[HSE06] Ag8Cu8Hg8CrGe7S32 (I-4): calculated band gap = 1.18 eV
[G0W0 with spin-orbit coupling] SrZn(SO3)2 (P21/c): calculated band gap = 8.36 eV
[HSE06] CsLuCdTe3 (Cmcm): calculated band gap = 2.25 eV
[HSE06] magnesium zinc oxide (Mg₂ZnO₃) (Cmcm, orthorhombic): calculated band gap = 3.78 eV
[HSE06] barium lanthanum zinc oxide (BaLa₂ZnO₅) (I4/mcm, tetragonal): calculated band gap = 4.66 eV; vs lab value: optical gap = 4.7 eV (roughly, from a Tauc plot for an indirect gap, at an unstated temperature, by diffuse reflectance, on a powder)
[r2SCANh] AgCdGaTe3 (Cm): calculated band gap = 0.79 eV
[r2SCAN+rVV10] CaTi3N4 (Pm-3m): calculated band gap = 0.00 eV
[HSE06] bismuth gold sulfide (BiAuS₂) (P2₁/m, monoclinic): calculated band gap = 1.65 eV
[HSE06] Sr4CaO5 (C2/m): calculated band gap = 4.86 eV
[r²SCAN] hafnium vanadium arsenide (HfVAs) (Pnma, orthorhombic): calculated band gap = 0.00 eV
[r2SCAN+rVV10] Re₂O₅(SO₄)₂ (Pba2, orthorhombic): calculated band gap = 2.86 eV
[HSE06] tungsten nitride (W₂N) (I4₁/amd, tetragonal): calculated band gap = 0.00 eV
[HSE06] layered perovskite K₂SrTa₂O₇: calculated band gap = 3.61 eV; vs lab value: optical gap = 3.8 eV (roughly, at an unstated temperature, by diffuse reflectance, on a powder)
[HSE06] cubic ZnSe: calculated band gap = 2.33 eV; vs lab value: band gap = 2.7 eV (p-type)
[PBE0] perovskite CaTiO₃ (Pnma, orthorhombic): calculated band gap = 4.68 eV; vs lab value: band gap = 3.5 eV (approximate value)
[HSE06] Zn35VO36 (P3m1): calculated band gap = 0.00 eV
[GW (G0W0 from HSE06)] calcium cadmium oxide (Ca₃CdO₄) (Cmmm, orthorhombic), start: HSE06: calculated band gap = 5.10 eV
[HSE06] TlInS₂-III: calculated band gap = 0.88 eV; vs lab value: TlInS2 (C2/c): band gap = 2.2 eV (indirect)
[HSEsol] copper indium aluminum telluride (Cu₂InAlTe₄) (I4̄, tetragonal): calculated band gap = 1.58 eV
[HSE06] Ti₃As₄O₁₂ (Ccc2, orthorhombic): calculated band gap = 3.07 eV
[r²SCAN] Mg-Zr compound Mg₅Zr₃ (P4/mmm, tetragonal): calculated band gap = 0.00 eV
[HSE06] Rb₃OF (C2/c, monoclinic): calculated band gap = 1.53 eV
[HSE06] CdSO4 (Cmcm): calculated band gap = 5.03 eV
[HSE06] barium copper nitride (BaCuN) (C2/c, monoclinic): calculated band gap = 0.56 eV